Simulation summary

| Crystal | Symmetry | System | experimental value | Theory | Remark | Result |
|---|---|---|---|---|---|---|
| LaMg₃Pd₂(213̄0) surface | P6/mmm, hexagonal | - | - | DFT (r2SCAN) | - | specific surface energy 1.0 J/m^2 |
| Tl₂LaBr₅ | Pnma, orthorhombic | - | - | r²SCAN+rVV10 | - | calculated electronic band gap 3.2 eV |
| Ni₁₇O₂₄ | P2/m, monoclinic | temperature: 300 | - | r²SCAN+U | - | four-phonon contribution to the total scattering rate of heat-carrying phonons at room temperature (BTE, r2SCAN+U) 3.0 %; phonon mean free path at 50% cumulative lattice thermal conductivity at room temperature (BTE, r2SCAN+U) 38.6 nm |
| orthorhombic ZnSnN2 | Pna21 | - | - | hybrid DFT (HSE06) | - | calculated smallest direct band-gap energy E_g,dir 1.34 eV |
| CuHgZnGaSe4 | P-421m | temperature: 300 | - | Boltzmann equation in PET-MAD, on a structure that the potential relaxed and DFT didn't | - | mean phonon thermal conductivity κ_ph at room temperature from the Peierls-Boltzmann equation with a learned interatomic potential 1.06 W/m·K; lattice contribution to the thermal conductivity at room temperature, maximum over all directions (Boltzmann transport, machine-learnt potential) 1.33 W/m·K; lattice thermal conductivity along the least conductive direction at room temperature (BTE, machine-learned potential) 0.54 W/m·K; lattice thermal conductivity anisotropy ratio κ_max/κ_min at room temperature (BTE, machine-learned potential) 2.46; direction-averaged LTC in the isotopically pure limit at room temperature (MLP-based phonon BTE) 1.08 W/m·K; average fractional linewidth Γ/ω at room temperature from the phonon BTE with an ML potential 3.98 % |
| AgGaGe₂P₄(102) surface | I4̄2m, tetragonal | - | - | DFT (r2SCAN) | - | E_vac − E_VBM 5.2 eV |
| Sn3SbAs2 | P-3m1 | (01-11) surface | - | r²SCAN+rVV10 | - | specific surface energy 0.6 J/m^2 |
| Na₂Sr₂N(011̄4) surface | P3̄m1, trigonal | - | - | DFT (r2SCAN) | - | specific surface energy 0.3 J/m^2 |
| MgNb₂N₃ | P6₃/mcm, hexagonal | - | - | DFT (r2SCAN) | - | net spin moment 0.0 μB per atom |
| Li2HfTiRh2GeSi | R3m | temperature: 900, bands: hse06, carriers: holes, doping: 19 | - | perturbation theory (r²SCAN) | - | ε_inf specified in the AMSET settings 17.0 |
| Mg3NiO4 | P4/mmm | - | - | r²SCAN+U | - | max. atomic moment 1.66 μ_B; saturation magnetization 0.00 T; magnetic energy difference ΔE = E_other − E_FM (lowest-energy other order) -84 meV per magnetic atom |
| L12 AgAu₃ | Pm3̄m, cubic | - | - | DFT (r2SCAN) | - | incompressibility 140 GPa |
| Ti₃Ni₂Ga | Fd3̄m, cubic | - | - | DFT (r2SCAN) | - | formation energy per atom -0.4 eV atom⁻¹ |
| MgCdSb4 | C2 | - | - | hybrid DFT (HSE06) | - | calculated smallest direct band-gap energy E_g,dir 0.67 eV |
| beta-Y₂Si₂O₇ | C2/m, monoclinic | temperature: 300 | thermal conductivity 5.4 W/(m K) (295 K) | Boltzmann equation in r²SCAN | - | Tr(κ_L)/3 at room temperature from DFT (r2SCAN) and the Boltzmann transport equation 8.27 W/m·K; lowest principal lattice thermal conductivity at room temperature from the phonon Boltzmann equation with r2SCAN force constants 6.15 W/m·K; ratio of κ_L in the most conductive direction to that in the least conductive at room temperature (Boltzmann transport, r²SCAN) 1.73; mean ratio of phonon line width to phonon frequency at room temperature (DFT-BTE, r2SCAN) 1.70 %; r2SCAN BTE coherent share of κ_lat at room temperature 4.00 % |
| rock-salt PrAs | - | - | - | r²SCAN+rVV10 | - | G-modulus 50 GPa; E 123 GPa |
| Rb₆BaSi₈O₂₀ | P4/mbm, tetragonal | - | - | DFT (r2SCAN) | - | density 3.55 g/cm^3; crystal binding energy relative to isolated atoms 5.64 eV atom⁻¹ |
| LuBO₃ | R3̄c, rhombohedral | temperature: 300, grain: 20 | - | Boltzmann equation in PET-MAD, on a structure that the potential relaxed and DFT didn't | - | wave-like tunneling fraction of κ_L at room temperature from the Boltzmann transport equation with a machine learning potential 4.00 %; MLIP-BTE ratio of four-phonon to total scattering for heat-conducting modes at room temperature 6.0 %; Λ_50 at room temperature (phonon BTE, MLIP) 29.4 nm; a-axis lattice thermal conductivity at room temperature (BTE, machine-learned potential) 6.85 W/m·K; κ_lat along the b axis at room temperature from the phonon Boltzmann equation with a machine-learned potential 6.85 W/m·K; lattice thermal conductivity κ_L in the c direction at room temperature from the phonon BTE with a machine learning interatomic potential 7.91 W/m·K |
| NbBO₄ | I4₁/amd, tetragonal | - | - | Meep, on r²SCAN with the gap of HSE06 | - | zone efficiency of a planar lens at 365 nm 82 % |
| Na₂CuO₂ | Immm, orthorhombic | temperature: 300 | - | Boltzmann equation in r²SCAN+U | without scattering by spins | r2SCAN+U BTE lattice thermal conductivity κ_lat at room temperature, averaged over x, y and z 16.60 W/m·K; lattice thermal conductivity along the least conductive direction at room temperature (r2SCAN+U) 8.33 W/m·K; κ_L,max/κ_L,min (r2SCAN+U, 300 K) 3.6 |
| MgGeTeO₆ | P312, trigonal | - | - | DFT (r2SCAN) | - | formation energy per atom -1.7 eV atom⁻¹ |
| Ba₃MgTe₂S₃ | P2₁, monoclinic | - | - | r²SCAN's bands fitted to HSE06's (with spin-orbit coupling) | - | E_g of the adopted band structure in HSE06 with spin-orbit interaction 1.31 eV |
| Ga₂Al₃B₃O₁₂ | P2₁/c, monoclinic | - | - | MPB, on r²SCAN with the gap of HSE06 | - | shortest wavelength with anomalous dispersion in a waveguide 500 nm |
| NaMo3Tc3Te3Se5 | R3 | - | - | hybrid DFT (HSE06) | - | calculated electronic band gap 1.2 eV |